* NbO₃Sr (Pm3̄m): DFT-r2SCAN cell volume per atom 13.2 Å3/atom [observed: NbO3Sr (Pnma): volume = 13.07 Å³/atom (diffraction)]
* AgAuIn₆ (R3̄m): PET-OMAD-S (machine-learned potential) cell volume per atom 23.0 Å3/atom
* MgMn2O4 (Fddd): SevenNet-l3i5 (machine-learned potential) (remark: doubtful) cell volume per atom 11.4 Å3/atom [observed: MgMn2O4 (I41/amd): volume = 10.88 Å³/atom (diffraction)]
* Ta5Nb (Pmm2): DFT-PBEsol cell volume per atom 18.0 Å3/atom
* SnSiO4 (I-4m2): MACE-MPA-0 (machine-learned potential) cell volume per atom 11.6 Å3/atom
* MgN₂Sn (P3m1), at 20 GPa: DFT-PBEsol cell volume per atom 12.4 Å3/atom
* AlInO₃ (Pm3̄m): DFT-PBEsol cell volume per atom 9.9 Å3/atom
* BrCsI₂Pb perovskite (P4/mmm): MACE-MPA-0 (machine-learned potential) cell volume per atom 49.6 Å3/atom [observed: BrCsI2Pb (P21/m): volume = 48.16 Å³/atom (295 K, diffraction)]
* As₂Ru₂Sr (I4/mmm): SevenNet-0 (machine-learned potential) cell volume per atom 20.1 Å3/atom
* Na3Cr6Ag2O12 (P-1): PBE+U cell volume per atom 11.6 Å3/atom
* Se₂V (R3m): PBE+D3(BJ) cell volume per atom 19.0 Å3/atom
* Chevrel phase CaMo₆S₈, -1.6% uniaxial strain along [0001]: DFT-PBEsol cell volume per atom 17.7 Å3/atom
* CHfNNb (R3m): DFT-PBE cell volume per atom 11.6 Å3/atom
* HfS₈Zr₃ (Pmm2): SevenNet-l3i5 (machine-learned potential) cell volume per atom 21.2 Å3/atom
* CMoTi (P3m1): PET-OMat-S (machine-learned potential) cell volume per atom 12.7 Å3/atom
* ZrTiCo2As2 (P-4m2): DFT (LDA) cell volume per atom 14.7 Å3/atom